Computed values

PBEsol gives CdF2 (space group P42/mnm) (-2.4% biaxial strain in the (001) plane) a lattice parameter along the a axis of 4.997 Å, a lattice constant c of 3.603 Å, a density ρ of 5.551 g/cm3, a ⟨d_NN⟩ of 2.186 Å, a minimum distance from Cd to its nearest neighbors of 2.186 Å and a maximum first-shell bond length around cadmium of 2.250 Å. In the lab, unstrained CdF2 (Fm-3m) shows a density of 6.33 g/cm³ (298 K).

r²SCAN predicts that AgCu2Ge (space group Pm, no. 6) (-1.5% uniaxial strain along [010]) has a lattice parameter along the a axis of 4.704 Å, a lattice constant b of 4.173 Å, a lattice constant c of 5.805 Å, a density ρ of 8.969 g/cm3, a ⟨d_NN⟩ of 2.556 Å and a minimum distance from Ge to its nearest neighbors of 2.481 Å.

r²SCAN gives β-Y2Si2O7 (space group C2/m) (-3% biaxial strain in the (100) plane) a lattice parameter along the a axis of 7.013 Å, a lattice constant b of 8.724 Å, a lattice constant c of 4.594 Å, a density ρ of 4.154 g/cm3, a ⟨d_NN⟩ of 1.730 Å and a minimum distance from O to its nearest neighbors of 1.611 Å. Experimentally, Y2Si2O7 (C2/m) has a = 6.9, b = 8.98, c = 4.72 Å (on the paper's own axes). Experimentally, unstrained Y2Si2O7 (β, C2/m) has a density of 4.02 g/cm³ (theoretical (X-ray) density).

PBEsol gives gamma-P3N5 (at 4 GPa) a lattice parameter along the a axis of 2.609 Å, a lattice constant b of 12.76 Å, a lattice constant c of 4.331 Å, a density ρ of 3.754 g/cm3, a ⟨d_NN⟩ of 1.662 Å and a minimum distance from P to its nearest neighbors of 1.581 Å. In the lab, P3N5 (Imm2) shows a = 2.613, b = 12.872, c = 4.4 Å (diffraction, on the paper's own axes). In the lab, P3N5 (γ, Imm2) at ambient pressure shows a density of 3.65 g/cm³.

rev-vdW-DF2 gives VMoO5 (space group P4/n, no. 85) (+1.2% biaxial strain in the (001) plane) a lattice parameter along the a axis of 6.673 Å, a lattice constant c of 4.257 Å, a density ρ of 3.975 g/cm3, a ⟨d_NN⟩ of 1.736 Å, a minimum distance from V to its nearest neighbors of 1.619 Å and a maximum first-shell bond length around vanadium of 1.619 Å. Experiment gives unstrained VMoO5 (P4/n) a = 6.608, c = 4.265 Å.

PBEsol predicts that cinnabar HgTe (-0.75% uniaxial strain along [1-100]) has a lattice parameter along the a axis of 4.489 Å, a lattice constant c of 10.19 Å, a density ρ of 9.148 g/cm3, a ⟨d_NN⟩ of 2.746 Å, a minimum distance from Hg to its nearest neighbors of 2.746 Å and a maximum first-shell bond length around mercury of 3.105 Å. Experiment gives unstrained HgTe (zincblende, F-43m) a density of 8.12 g/cm³ (calculated from unit cell).

PBEsol predicts that ordered TiTaSi1.5Ge0.5 (space group Pmm2, no. 25) (+2.4% biaxial strain in the (001) plane) has a lattice parameter along the a axis of 3.551 Å, a lattice constant b of 7.825 Å, a lattice constant c of 4.484 Å, a density ρ of 8.191 g/cm3, a ⟨d_NN⟩ of 2.620 Å and a minimum distance from Si to its nearest neighbors of 2.594 Å.

PBEsol gives Sr2Zr2O5Te (space group I422, no. 97) (at 2 GPa) (remark: doubtful) a lattice parameter along the a axis of 5.804 Å, a lattice constant c of 9.722 Å, a ⟨d_NN⟩ of 2.332 Å and an average Zr-site bond length (5 nearest neighbors) of 2.113 Å.

r²SCAN predicts that Ca3Hf3Sn2C2 (space group P-4m2) has a lattice parameter along the a axis of 4.695 Å, a lattice constant c of 9.374 Å, a density ρ of 7.371 g/cm3 and a ⟨d_NN⟩ of 2.497 Å.

PBE predicts that ordered HfSi0.5Ge0.5 (space group Pmmm, no. 47) has a lattice parameter along the a axis of 3.792 Å, a lattice constant b of 3.929 Å, a lattice constant c of 4.960 Å, a density ρ of 10.28 g/cm3 and a ⟨d_NN⟩ of 2.730 Å.

PBE predicts that ordered CuIn0.5Ga0.5Se2 (space group I-4, no. 82) (-3% biaxial strain in the (001) plane) has a lattice parameter along the a axis of 5.602 Å, a lattice constant c of 11.98 Å, a density ρ of 5.542 g/cm3, a ⟨d_NN⟩ of 2.454 Å, a minimum distance from Se to its nearest neighbors of 2.423 Å and a maximum first-shell bond length around selenium of 2.626 Å.

PBEsol gives Mn4N (space group Pm-3m, no. 221) a lattice parameter along the a axis of 3.685 Å, a density ρ of 7.756 g/cm3 and a ⟨d_NN⟩ of 1.995 Å. In the lab, it shows a = 3.865 Å (powder, X-ray diffraction) and a density of 6.76 g/cm³ (X-ray).